DFT results

compound & space group & case & theory & remark & result & expt. \\
\hline
Cu2HgPbS4 & I-42m & at 2 GPa & HSE06 & without LO-TO splitting & top zone-centre optical mode 330 cm⁻¹ & - \\
Ag5Cu & Pmmm & - & EAM (force field) & - & frequency of the lowest Γ-point optical mode (negative values denote imaginary frequencies) 47.58 cm⁻¹ & - \\
BeHgZnS$_{3}$ & Imm2, #44 & (100)-plane biaxial strain: +1.5%, cell clamped out of plane & r2SCAN+D4 & - & frequency of the lowest Γ-point optical mode (negative values denote imaginary frequencies) 33.21 cm⁻¹; average ε$_{∞}$ 6.291; orientationally averaged refractive index in the long-wavelength limit 2.508 & - \\
ZnLa$_{2}$VO$_{6}$ & R$\bar{3}$, #148 & - & r2SCAN+D3(BJ) & - & net magnetization 0.10 μB per atom & - \\
AgHS & Aem2 & +0.75% biaxial strain in the (100) plane & HSE06+D3 & - & frequency of the lowest Γ-point optical mode (negative values denote imaginary frequencies) 49.41 cm⁻¹ & - \\
MgCd6SeTe6 & R3m & - & PET-OMat-S+D3(BJ) (machine-learned potential) & without LO-TO splitting & top zone-centre optical mode 258 cm⁻¹ & - \\
MgRuSn2O6 & C2/m & - & r2SCAN & doubtful: it relaxed to a cell whose proportions differ from the given one's by over 8% & mean atomic volume 11.5 Å3/atom & - \\
CrIr$_{3}$ & Pm$\bar{3}$m, #221 & - & WC & - & net magnetization 0.27 μB per atom & - \\
LaPtNiSi & R3m, #160 & - & PBEsol & - & B$_{0}$ 116 GPa & - \\
Co2PtNiAlSi & I212121 & -1% biaxial strain in the (100) plane & PBEsol & - & DOS near E$_{F}$ (about ±0.4 eV) 0.981 states/eV per atom; E$_{strain}$ 2.172 meV atom⁻¹; mean in-plane stress (negative in compression) -2.650 GPa & - \\
YSF & Pnma & - & r2SCAN & - & mean atomic volume 20.5 Å3/atom & YSF (P63/mmc): volume 19.88 Å³/atom (diffraction) \\
CaIrFeGe$_{2}$ & F222, #22 & - & r2SCAN & - & cell length a 5.730 Å; length of lattice vector b 5.732 Å; cell length c 10.71 Å; calculated density 8.184 g/cm^3; mean NN distance 2.595 Å; average distance d$_{avg}$ from Ca to the 16 nearest atoms 3.249 Å & - \\
Sc2HfP2 & Immm & - & PBEsol & - & mean atomic volume 19.9 Å3/atom & - \\
LaGe$_{2}$ & R$\bar{3}$m, #166 & - & r2SCAN & - & E$_{form}$ -0.63 eV atom⁻¹ & - \\
Mn$_{2}$FeIn & F$\bar{4}$3m, #216 & - & AM05 & not the ground state & E$_{form}$ 0.32 eV atom⁻¹ & - \\
Sr2ScPO6 & Fm-3m & - & PBEsol & - & G$_{Hill}$ 120.1 GPa; polycrystalline Young's modulus (Hill) 296.1 GPa; Poisson's ratio ν$_{H}$ in the Hill approximation 0.233; longitudinal sound velocity v$_{l}$ (polycrystalline) 8.096 km/s; S-wave velocity of the polycrystalline material 4.780 km/s & - \\
CdEr$_{3}$N & Pm$\bar{3}$m, #221 & - & HISS & - & calculated E$_{g}$ 0.00 eV & - \\
LiNbIrTl & F-43m & - & PBEsol & doubtful & average ε$_{∞}$ 25.97; orientationally averaged refractive index in the long-wavelength limit 5.096 & - \\
Ba$_{2}$SrMgZn$_{2}$Se$_{6}$ & C2/m, #12 & - & r2SCAN & - & mean atomic volume 27.9 Å3/atom & - \\
antiperovskite Li$_{3}$SeH & - & - & WC & - & calculated direct band gap 3.966 eV & - \\
Fe$_{8}$Co$_{2}$AlSn & I4/mmm, #139 & - & HSE06 & - & net magnetization 2.23 μB per atom & - \\
KNaTiF$_{6}$ & P312, #149 & - & r2SCAN & - & cell length a 5.631 Å; cell length c 5.372 Å; calculated density 2.521 g/cm^3; mean NN distance 2.008 Å & - \\
Zn$_{2}$SnO$_{4}$ & Imma, #74 & - & r2SCAN & - & calculated E$_{g}$ 0.60 eV & - \\
CoTe5 & P2/m & at 3 GPa & HSE06 & - & calculated E$_{g}$ 0.00 eV & - \\
GeSi4C5 & Imm2 & on the lattice of SnSi4C5 & r2SCAN & - & calculated E$_{g}$ 1.73 eV & - \\
NbZr2S3Te3 & Cm & - & r2SCAN+D3(BJ) & - & average nearest-neighbor distance at the 3-coordinate Nb site 2.474 Å & - \\
BaOsO$_{3}$ & Pm$\bar{3}$m, #221 & at 16 gigapascals & r2SCAN & - & cell length a 3.924 Å; calculated density 10.32 g/cm^3; mean NN distance 2.124 Å; minimum first-shell distance around O 1.962 Å; longest O bond length in the first coordination shell 1.962 Å; volumetric change -6.573 % & BaOsO3 (Pm-3m) at ambient pressure: a = 4.026 Å (polycrystal) \\
Sc$_{3}$In$_{2}$GaN$_{6}$ & P$\bar{3}$m1, #164 & - & TASK & - & calculated E$_{g}$ 2.65 eV & - \\
NbWSiC3 & P3m1 & +1.6% biaxial strain in the (10-10) plane & r2SCAN+SOC & - & mean atomic volume 12.7 Å3/atom & - \\
Ni$_{2}$AuGa & P4/mmm, #123 & - & r2SCAN & doubtful: the average over energy may be far from the value at the Fermi level itself, and can even change the other way & DOS near E$_{F}$ (about ±0.2 eV) 0.493 states/eV per atom; mean Fermi velocity ⟨v$_{F}$⟩ 2.098 10⁵ m/s & - \\
Al4Te4BrClI2 & P1 & - & evGW0@r2SCAN & - & calculated E$_{g}$ 3.41 eV & - \\
Tl$_{2}$ZrCl$_{4}$IBr & Cm, #8 & - & SOGGA & doubtful: it includes the strain energy of another functional's geometry & E$_{form}$ -1.36 eV atom⁻¹ & - \\